LDA run on CaPb2Bi2 (No. 164) (remark: without LO-TO splitting) finished: highest phonon wavenumber at q = 0 (without LO–TO splitting) = 123 cm-1
PBEsol run on SrIr2 (No. 227) (remark: without LO-TO splitting) finished: highest phonon wavenumber at q = 0 (without LO–TO splitting) = 197 cm-1
PET-OMAD-S (machine-learned potential) run on Ca2ZnN2 (I4/mmm), at 4 GPa (remark: without LO-TO splitting) finished: highest phonon wavenumber at q = 0 (without LO–TO splitting) = 687 cm-1
LDA run on Li2CuPb (F-43m) (remark: without LO-TO splitting) finished: highest phonon wavenumber at q = 0 (without LO–TO splitting) = 390 cm-1
PBEsol run on rock-salt ScAs (Fm-3m) (remark: without LO-TO splitting) finished: highest phonon wavenumber at q = 0 (without LO–TO splitting) = 248 cm-1
PET-OMAD-S (machine-learned potential) run on Ga3P2As (No. 119) (remark: without LO-TO splitting) finished: highest phonon wavenumber at q = 0 (without LO–TO splitting) = 354 cm-1
r²SCAN run on hexagonal WC, +2.25% biaxial strain in the (10-10) plane, other dimensions held (remark: without LO-TO splitting) finished: highest phonon wavenumber at q = 0 (without LO–TO splitting) = 582 cm-1
LDA run on rock salt CaSe (remark: without LO-TO splitting) finished: highest phonon wavenumber at q = 0 (without LO–TO splitting) = 192 cm-1; vs measured: highest zone-centre phonon 168 cm⁻¹ (single crystal, infrared reflection)